First-principles data

We ran PET-MAD-S 1.6+D3(BJ) (machine-learned potential) on wurtzite ZnO (P63mc) and found that its mean lattice thermal conductivity at 300 K is 52.90 W/(m K), its lattice thermal conductivity across the c axis at 300 K is 47.98 W/(m K), its lattice thermal conductivity along the c axis at 300 K is 62.75 W/(m K) and its mean lattice thermal conductivity at 300 K with a single isotope of each element is 59.72 W/(m K). Experiment gives ZnO (P63mc) a thermal conductivity of 0.54 W/(cm K) (wurtzite, approximate value), a thermal conductivity of 60 W/(m K) (wurtzite, in the basal plane) and a thermal conductivity of 54 W/(m K) (single crystal, along c, 300 K).
We ran optB86b-vdW on Cs2Sb2STe2Se (P1, triclinic) and found that its hole mass (harmonic mean over directions) is 1.312 m_e.
We ran HSE06 on CaTi2S5 (C2, monoclinic) and found that its volume is 21.5 Å³ per atom.
When Y2ScNa3O6 (C2/m, monoclinic) is calculated with r2SCAN+D3(BJ), the mean electronic relative permittivity is 3.426 and the long-wavelength refractive index (mean over directions) is 1.851.
We ran HSE03 on boron phosphide (P-6m2, hexagonal) (remark: doubtful: it includes the strain energy of another functional's geometry) and found that its energy relative to the zinc blende structure is 1465 meV/atom.
When CsRbCd2P2 (P4mm) (-0.8% biaxial strain in the (001) plane) is calculated with LDA, the calculated band gap is 0.42 eV.
We ran PBE0 on Cs4I3F (Pm-3m, cubic) and found that its calculated band gap is 5.76 eV.
When Ti4ZrC4 (I4/m, tetragonal) is calculated with PBEsol (remark: without LO-TO splitting), the highest zone-center phonon frequency is 643 cm⁻¹.
When In2GeS (R-3m, rhombohedral) is calculated with r2SCAN, the volume is 22.5 Å³ per atom.
We ran SG4 on CuPN2 (I-42d) (+2.25% uniaxial strain along [110]) and found that its volume is 9.5 Å³ per atom.
We ran SevenNet-0 (machine-learned potential) on Sr2BiF2 (I4/mmm, tetragonal) (remark: without LO-TO splitting) and found that its highest zone-center phonon frequency is 257 cm⁻¹.
When BeCu2SnTe4 (I-4, tetragonal) (uniaxial strain ∥ [100]: -0.8%) is calculated with MACE-MPA-0 (machine-learned potential), the lowest optical phonon at the zone centre (negative if imaginary) is 59.48 cm⁻¹.
We ran r2SCAN on lanthanum fluoride selenide (R-3m, rhombohedral) (remark: without LO-TO splitting) and found that its highest zone-center phonon frequency is 372 cm⁻¹.
We ran r2SCAN+rVV10 on magnetite (iron(II,III) oxide) (uniaxial strain ∥ [001]: +1.5%) and found that its density of states within about 0.4 eV of the Fermi level is 0.469 states/eV per atom, its spin polarisation near the Fermi level is -99.86 %, its largest spin moment on one atom is 3.958 μB, its energy relative to the unstrained cell is 1.031 meV/atom and its uniaxial stress, positive in tension is 2.104 GPa. In experiments on unstrained Fe3O4 (Fd-3m), the ordered moment is 3.7 μB (powder, for Fe, 298 K, B (octahedral) site, room temperature uncertain).
When BaCo2O6 (P-31m, trigonal) is calculated with r2SCAN, the density is 4.916 g/cm³, the mean distance to the nearest neighbour is 1.916 Å, the lattice constant a is 4.873 Å, the lattice constant c is 5.767 Å and the mean distance from Co to its 6 nearest neighbours is 1.824 Å.
We ran r2SCAN on D019 titanium trialuminide and found that its density of states within about 0.2 eV of the Fermi level is 0.566 states/eV per atom, its shear modulus (Hill average) is 80.07 GPa, its Young's modulus (Hill average) is 194.6 GPa, its energy relative to the I4/mmm structure is 81.29 meV/atom, its Poisson's ratio (Hill average) is 0.215 and its longitudinal speed of sound in a polycrystal is 8.015 km/s. As measured, TiAl3 (tI8, I4/mmm) has a shear modulus of 93 GPa (polycrystal, average of single-crystal constants). As measured, TiAl3 (I4/mmm) has a Young's modulus of 215 GPa and a Poisson's ratio of 0.196 (ultrasonic pulse echo).
When Nb4Ti3Mo2 (P-3m1, trigonal) (lattice fixed to that of Nb4W3Mo2) is calculated with PBEsol (remark: doubtful), the resistivity from phonons at 300 K (in the basal plane) is 59.42 μΩ cm, the resistivity from phonons at 300 K (along c) is 51.73 μΩ cm, the electron-phonon coupling constant λ is 1.250 and the electrons' mean free path at 300 K is 1.439 nm.
We ran PBEsol on CuAl2S3Br (Cm, monoclinic) and found that its mean electron effective mass is 0.26 electron masses.
When Rb2ScInBr6 (R-3) is calculated with PET-OMAD-S (machine-learned potential), the formation energy is -1.65 eV per atom.
When SnHgS2 (P3m1) is calculated with MACE-MPA-0 (machine-learned potential) (remark: doubtful: it relaxed to a cell whose proportions differ from the given one's by over 8%; without LO-TO splitting), the highest zone-center phonon frequency is 334 cm⁻¹.
We ran r2SCAN on BeCuP (R-3m) and found that its hole mass (harmonic mean over directions) is 0.238 m_e.
When SrAgSi (P63/mmc, hexagonal) (lattice fixed to that of SrCuSi) is calculated with HISS, the lowest optical phonon at the zone centre (negative if imaginary) is 74.95 cm⁻¹.
We ran r2SCAN+D3(BJ) on chalcopyrite zinc germanium arsenide (under biaxial strain of +3.6% in the (110) plane, other dimensions fixed) and found that its energy relative to the unstrained cell is 29.43 meV/atom and its mean in-plane stress, positive in tension is 5.440 GPa.
We ran optB86b-vdW on Zr2TeS (Pmc21, orthorhombic) and found that its density of states within about 0.4 eV of the Fermi level is 0.493 states/eV per atom.